DFT results

According to DFT (r2SCAN), alpha-cristobalite silica has an average volume per atom of 14.3 Å^3/atom. Experiment gives it a volume of 14.40 Å³/atom (338 K, diffraction).
According to r²SCAN+rVV10, ZnBe4Se5 (zinc beryllium selenide) in R3m has an average volume per atom of 18.1 Å^3/atom.
At the hybrid DFT (HSE06) level, LaZnGa2AlP4O in R3m shows an average volume per atom of 19.9 Å^3/atom.
At the HSE06+D3 level, ilmenite cadmium metastannate shows an average volume per atom of 12.7 Å^3/atom.
At the DFT (r2SCAN) level, BeZrTe (beryllium zirconium telluride) in P-3m1 shows an average volume per atom of 21.5 Å^3/atom.
At the DFT (r2SCAN) level, LiGa2AsS2 in I-4m2 shows an average volume per atom of 20.9 Å^3/atom.
At the hybrid DFT (HSE06) level, In2TeO6 (indium tellurate) in P42/mnm shows an average volume per atom of 12.3 Å^3/atom.
According to DFT (r2SCAN), Al2WN4 in I-42d has an average volume per atom of 11.9 Å^3/atom.